Calculated properties

We ran MACE-MPA-0+D3(BJ) (machine-learned potential) on Cs2MnF4 in No. 69 and found that its atomic volume is 21 Å3/atom.

When Ga2B4AsSb5 in Pmm2 is calculated with DFT (PBEsol), the atomic volume is 20 Å3/atom.

When ordered CrS1.5Se0.5 in No. 156 (ε_biax = -0.5% in the (0001) plane) is calculated with optB88-vdW, the atomic volume is 17 Å3/atom.

We ran DFT (LDA) on La2P in No. 139 (ε_biax = -1.5% in the (001) plane) and found that its atomic volume is 26 Å3/atom.

We ran SG4 on Mo5Ga2C3 in No. 166 and found that its atomic volume is 12 Å3/atom.

When Fe4AlSi3 in P4/mmm is calculated with LAK, the atomic volume is 11 Å3/atom.

When BaMnSb2O8 in No. 12 is calculated with DFT (PBEsol), the atomic volume is 15 Å3/atom.

We ran PET-OMat-S (machine-learned potential) on RhBiSe in No. 198 (at 3 GPa) and found that its atomic volume is 21 Å3/atom.

We ran PET-MAD-S 1.6+D3(BJ) (machine-learned potential) on C6H8B2O4 in P-1 and found that its atomic volume is 9 Å3/atom. In experiments on it, the volume is 9.30 Å³/atom (293 K, diffraction).

We ran GFN1-xTB (tight binding) on ordered Ga0.75Al0.25As0.75Sb0.25 in No. 160 (ε_biax = -1.2% in the (0001) plane) and found that its atomic volume is 24 Å3/atom.

We ran DFT (r2SCAN) on TaWCo3Cu in No. 160 and found that its atomic volume is 13 Å3/atom.

We ran r2SCAN+D4 on monoclinic benzene (C6H6) and found that its atomic volume is 9 Å3/atom. Measurements on C6H6 (P21/c) find a volume of 9.30 Å³/atom (298 K, diffraction).

We ran rev-vdW-DF2 on PbHgS2 in No. 38 (at 4 GPa) and found that its atomic volume is 22 Å3/atom.

When YCoOsGe2 in No. 119 is calculated with OFR2, the atomic volume is 17 Å3/atom.

When Rh2CoCuAl4 in No. 166 is calculated with PET-OMat-S (machine-learned potential), the atomic volume is 13 Å3/atom.

We ran DFT (r2SCAN) on CeY3Rh4P4 in No. 5 (ε_biax = +2% in the (001) plane) and found that its atomic volume is 19 Å3/atom.